Calculated properties

Formula	Space group	Method	Calculated electronic band gap [eV]	measured
La₂Pd₅Au₅	Pmmm, No. 47	r2SCAN meta-GGA	0.00	-
SnP	P4/mmm, No. 123	HSE06 hybrid DFT	0.00	-
Li₂MnI₄	I-42m, No. 121	r²SCAN+U+rVV10	3.83	-
Hg₂P₂Se₆	C2/c, No. 15	HSE06 hybrid DFT	1.90	-
Y₄Ti₃SnO₁₄	R-3m, No. 166	HSE06 hybrid DFT	4.77	-
Sr2Cu5Zn5	Pmmm	r2SCAN meta-GGA	0.00	-
NiCu₁₄Au	Amm2, No. 38	r2SCAN meta-GGA	0.00	-
PdSnS₄	P2/m, No. 10	HSE06 hybrid DFT	1.01	-
Cd2Sn3O8	C2/m	HSE06 hybrid DFT	2.91	-
CaMnC	P4/nmm, No. 129	HSE06 hybrid DFT	0.00	-
LiTl₂VBr₆	P-1, No. 2	HSE06 hybrid DFT	2.60	-
BaTiS₃	Cc, No. 9	HSE06 hybrid DFT	1.19	BaTiS3 (quasi-1D hexagonal, P63cm): band gap 0.35 eV (polarised infrared transmission)
Pd6Au3Al	P21/m	r2SCAN meta-GGA	0.00	-
C₂₂H₂₃ClN₂O₃	P1, No. 1	HSE06 hybrid DFT	4.11	-
YPdAs	Pnma	HSE06 hybrid DFT	0.00	-
AgScP2S6	P-31c	GW (G0W0 from r²SCAN)	3.31	-
K₂SbClF₆	P1, No. 1	HSE06 hybrid DFT	3.78	-
Ag₃Fe(CN)₆	P-31m, No. 162	HSE06 hybrid DFT	2.43	-
C₁₂H₂₆Cl₂N₆O₁₂Pd	P-1, No. 2	HSE06 hybrid DFT	3.99	-
C₁₄H₁₅N₃O₄	P-1, No. 2	HSE06 hybrid DFT	2.62	-
BaSrCa₂S₄	Imma, No. 74	HSE06 hybrid DFT	3.12	-
KAgPu₂Cl₈	P2/m, No. 10	r²SCAN+rVV10	1.09	-
AuClF	P-1, No. 2	HSE06 hybrid DFT	2.08	-
Ag₅Zn₄Ga	P4/mmm, No. 123	r2SCAN meta-GGA	0.00	-